{"formula": "Mg3HgSe4", "sg": "#121", "xc": "G0W0@r²SCAN (with r²SCAN's spin-orbit coupling added)", "calculated lowest direct G₀W₀ quasiparticle gap including SOC [eV]": 3.03, "calculated minimum direct gap minus fundamental gap from G0W0 with spin-orbit coupling [eV]": 0.00}
{"formula": "SrCd2P2", "sg": "#164", "xc": "HSE06", "calculated band-gap energy [eV]": 1.48, "lab value": "band gap 1.29 eV (a direct gap, at 298 K, by photoluminescence, on a powder)"}
{"formula": "CuAl3P2Te2", "sg": "P-4m2", "xc": "r²SCAN", "E_f [eV atom⁻¹]": -0.55}
{"formula": "NaAg2In5", "sg": "#71", "case": "(101) surface plane", "xc": "r²SCAN", "work function [eV]": 3.85}